With PBEsol+DMFT, we obtain for CoCaF₅ (space group C2/m) (-2% isotropic strain within the (001) plane) a highest long-lived on-site d-electron moment in the paramagnetic (PM) phase of 3.796 μB and a maximum instantaneous local moment of a d shell of 3.819 μB. With PET-OMAD-S (machine-learned potential), we obtain for Cu₂TiScSi₂ (space group P2₁/m) a lowest zone-center optical phonon frequency (negative if imaginary) of 82.86 cm-1. Calculations on Pb₆S₂SeTe₃ (space group Pmmm) (-0.75% isotropic strain within the (001) plane) with r2SCAN yield a V/N of 31.2 A^3/atom. Calculations on AuNa₃S₂ (space group R32) with PBEsol yield a density of 3.103 g/cm^3, an average distance from each atom to its closest neighbor of 2.486 angstrom, a lattice parameter a of 7.764 angstrom, a c lattice constant of 10.15 angstrom and a mean Na-site bond distance (CN = 2) of 2.690 angstrom. With r2SCAN, we obtain for PtMoTi₂ (space group P4/mmm) a V/N of 15.6 A^3/atom. With LDA, we obtain for Zn₂MgCl₆ (space group C2/m) (remark: doubtful) a direction-averaged hole mass m_h (harmonic mean) of 1.473 m_0. Calculations on Lu6O3N2 (space group C2/m) (-1.5% biaxial strain in the (100) plane) with PET-MAD-S 1.6 (machine-learned potential) yield a strain-induced change in total energy of 6.177 meV per atom and a mean in-plane stress σ_∥ (positive = tensile) of -4.650 GPa. With r2SCAN, we obtain for Ni₂Y₇TeSe (space group Imm2) (+1% uniaxial deformation along [001], cell otherwise fixed) an average distance from each atom to its closest neighbor of 2.905 angstrom, a shortest Se nearest-neighbour distance of 3.020 angstrom and a longest Se–neighbour distance in the first coordination sphere of 3.237 angstrom. With r2SCAN, we obtain for ZnRhBa₂Se₆ (space group Fm-3m) a V/N of 25.7 A^3/atom. Calculations on TiMgN₂ (space group I-42d) with PBEsol+DMFT yield a highest long-lived on-site d-electron moment in the paramagnetic (PM) phase of 0.000 μB and a maximum instantaneous local moment of a d shell of 1.377 μB. Calculations on NiAs-type CrTe with r2SCAN yield a formation enthalpy of -0.39 eV per atom. Calculations on SnFr₂H₆ (space group P-3m1) with LDA yield a calculated min. direct gap of 0.962 eV. Calculations on Pt₃Zn₃Rh₂ (space group C222) with r2SCAN yield an average DOS within approximately ±0.2 eV of the Fermi level of 0.782 states/eV per atom. Calculations on PuGe3 (space group Pm-3m) with PBEsol+SOC (remark: not the ground state) yield an average DOS within approximately ±0.2 eV of the Fermi level of 1.326 states/eV per atom, a max. atomic spin moment m_s of 4.062 μB and a largest magnitude of the atomic orbital moment μ_L of 1.952 μB. With r2SCAN, we obtain for Li2CaNb2O7 (space group I4/mmm) a density of 4.201 g/cm^3, an average distance from each atom to its closest neighbor of 2.021 angstrom, a lattice parameter a of 3.931 angstrom, a c lattice constant of 18.00 angstrom and a mean Ca-site bond distance (CN = 12) of 2.719 angstrom. Calculations on GaNi₆Mn (space group P4/mmm) with WC (remark: doubtful: it includes the strain energy of another functional's geometry) yield a formation enthalpy of -0.20 eV per atom. Calculations on Hf₃Ge₂ (space group P4/mbm) (-3.6% isotropic strain within the (001) plane) with HSE06 yield a calculated energy band gap of 0.00 eV. Experimentally, unstrained Hf3Ge2 (P4/mbm) has a band gap of 0 eV (metallic, no gap). Calculations on PdP₂ (space group Pa-3) with PET-MAD-S 1.6 (machine-learned potential) yield a modulus of rigidity (Hill average) of 72.36 GPa, an isotropic Young's modulus in the Voigt–Reuss–Hill (VRH) scheme of 186.2 GPa, a c11 of 283.6 GPa, a c12 of 76.46 GPa, a c44 of 56.72 GPa and a Poisson's ratio (Voigt–Reuss–Hill average) of 0.287. With PET-OMAD-S (machine-learned potential), we obtain for Al₂Rh₃IrW₂ (space group Amm2) a ΔE relative to the I4mm configuration of 1.011 meV per atom. Calculations on TiZrSr₂O₆ (space group Fm-3m) with mTASK yield a calculated min. direct gap of 3.690 eV. Calculations on TlIF₆ (space group R-3m) (using the CsIF₆ cell parameters) with r2SCAN yield a CBM effective mass of 1.27 m_0. With LDA, we obtain for cyclohexasulfur (S) (+1.5% isotropic strain within the (0001) plane) a calculated min. direct gap of 1.725 eV. With rev-vdW-DF2, we obtain for Hg₄Se₃S (space group P-1) a median photon energy hν for optical transitions of 3.457 eV, a ΔE relative to the Pm configuration of -0.418 meV per atom and a direction-averaged hole mass m_h (harmonic mean) of 0.649 m_0. Calculations on PbAlCo (space group Pnma) with optPBE-vdW yield a calculated energy band gap of 0.00 eV. With PET-MAD-S 1.6 (machine-learned potential), we obtain for ZrBaN₂ (space group I-42d) a modulus of rigidity (Hill average) of 26.10 GPa, an isotropic Young's modulus in the Voigt–Reuss–Hill (VRH) scheme of 71.12 GPa, a c11 of 184.5 GPa, a c12 of 64.27 GPa, a c13 of 73.42 GPa and a c33 of 76.28 GPa. Calculations on AlLaSe₂ (space group Cm) (P = 1.5 GPa) with evGW0@r2SCAN (remark: doubtful) yield a calculated energy band gap of 1.17 eV. Calculations on C₈H₆O₄ (space group P-1) (P = 2 GPa) with rVV10 (remark: without LO-TO splitting) yield a highest optical phonon frequency at Γ of 3190 cm-1. With PBEsol, we obtain for ZrCu₂Tl₂Se₄ (space group C2/m) (-1% isotropic strain within the (001) plane) a strain-induced change in total energy of 1.292 meV per atom and a mean in-plane stress σ_∥ (positive = tensile) of -0.869 GPa. Calculations on Pd₃RhFe₄ (space group P4/mmm) with PET-OMat-S (machine-learned potential) yield a c44 of 97.87 GPa, a Poisson's ratio (Voigt–Reuss–Hill average) of 0.287, a speed of sound (longitudinal, polycrystalline) of 4.900 km s⁻¹, a polycrystalline shear wave velocity of 2.679 km s⁻¹ and an elastic Debye temperature θ_D of 372.1 K. With HSE06+BSE, we obtain for naphthalene (C₁₀H₈) (P = 1.5 GPa) a lowest direct exciton binding energy of 1.103 eV, a lowest bright exciton energy of 3.221 eV and a BSE refractive index at 589 nm of 2.047. With PBEsol+DMFT, we obtain for HfVMo2N4 (space group P3m1) (+1% biaxial strain in the (0001) plane) a calculated energy band gap of 0.00 eV. With PBEsol, we obtain for GaCuMgTe₃ (space group Cm) (remark: without LO-TO splitting) a highest optical phonon frequency at Γ of 261 cm-1.